Compound & Symmetry & System & Method & Remark & Result & experiment \\
\hline
quaternary Heusler SnCoRhMn (110) & - & film 4.3 angstroms in thickness & DFT-PBEsol & - & density of states within about 0.2 eV of the Fermi energy 0.954 states/eV per atom; spin polarization ratio near the Fermi energy -7.19 %; maximum site-projected spin moment 3.519 Bohr magnetons & - \\
Hf3Zn3N & Fd-3m & Nb substituting for Hf, 1 in 12 & DFT (r2SCAN) & - & density of states within about 0.4 eV of the Fermi energy 0.534 states/eV per atom & - \\
trigonal Sn$_3$HfS$_3$Se$_5$ & P3m1 & - & r²SCAN+D3(BJ) & - & a 3.749 Å; lattice constant c 24.49 Å & - \\
TiSnPt2S8 & P2/m & Nb substituting for Pt (site 1 of 2), 1 in 4 & hybrid DFT (HSE06) & - & calculated maximum gap around the Fermi energy 0.470 eV; calculated gap between the highest occupied and lowest unoccupied levels 0.000 eV & - \\
rhombohedral CrCl3 & R-3 & sheet, 1 layer & rev-vdW-DF2+SOC & - & calculated energy gap 1.77 eV & CrCl3 (2D monolayer of edge-sharing CrCl6 octahedra, R-3): band gap 2.68 eV (monolayer, film, 4.3 K, scanning tunnelling spectroscopy) \\
NiPt$_3$O$_8$ & - & neutral Pt monovacancy (VPt) in a sheet, cell size N$_{atoms}$ = 36 & BEEF-vdW & doubtful & total spin magnetic moment of the cell 2 Bohr magnetons & - \\
Sc4C3 & I-43d & - & DFT (r2SCAN) & - & Poisson's ratio (Hill) 0.253; v$_L$ (polycrystal) 7.435 km s⁻¹; isotropic aggregate V$_S$ 4.276 km s⁻¹; Debye temperature Θ$_D$ from the average sound velocity 596.0 K & - \\
tetragonal Cr$_4$ZnCuS$_8$ & I-4m2 & neutral Cu interstitial (Cu$_{\mathrm{i}}$), cell size N$_{atoms}$ = 28 & DFT (r2SCAN) & - & greatest distance moved by any host atom 0.235 Å & - \\